At the LDA level, Al2O3 [R-3] shows a calculated band gap of 5.77 eV. Experimentally, Al2O3 (α (sapphire), R-3c) has a band gap of 8.8 eV.

According to HSE06@PBE, K3RbPd6Te8 [C2, monoclinic] has a calculated band gap of 0.90 eV.

According to PBE0@PBE, ordered GaP0.8As0.2(010) surface [Cm, monoclinic] (3.9 Å slab) has a calculated band gap of 3.25 eV. Experimentally, bulk GaP0.8As0.2 (alloy, F-43m) has a band gap of 2.2 eV (300 K).

At the HSE06@PBE level, the (111) surface of Cs2HfCl6 [Fm-3m] (17.9 Å film) shows a calculated band gap of 5.82 eV. Experiment gives bulk Cs2HfCl6 (Fm-3m) an optical gap of 5.6 eV (powder, photoluminescence excitation maximum of the intrinsic 375 nm emission).

According to GGA-PBEsol, TiSnO4(100) surface [Pmn21, orthorhombic] (6.2 Å slab) has a calculated band gap of 1.68 eV.

At the GGA-PBE level, the (100) surface of CuNbO3 [C2/m] (10.2 Å film) shows a calculated band gap of 1.40 eV. Experiment gives bulk CuNbO3 (phase not stated) a band gap of 2.0 eV (approximate).

At the GGA-PBE level, ZrHf2TaNbN5 [Imm2, orthorhombic] shows a calculated band gap of 0.00 eV.

At the LDA level, an atomically thin sheet of boron nitride [P-6m2, hexagonal] (layer count 3) shows a calculated band gap of 4.34 eV. As measured, BN (P-6m2) has an optical gap of 5.83 eV (film, 1 layer, UV-vis absorption).

At the SCAN level, Cs2HI [P4/mbm] shows a calculated band gap of 3.28 eV.

At the HSE06@PBE level, Hf5ZrSi2O16 [I-4m2, tetragonal] shows a calculated band gap of 6.03 eV.

At the RPBE level, the (111) surface of NiSi2 [Fm-3m] (12.4 Å film) shows a calculated band gap of 0.00 eV.

At the PBE0@PBE level, wurtzite gallium arsenide(10-10) surface [P63mc, hexagonal] (10.4 Å slab) shows a calculated band gap of 2.27 eV. Measurements on GaAs (phase not stated) find a band gap of 1.43 eV (low-temperature grown).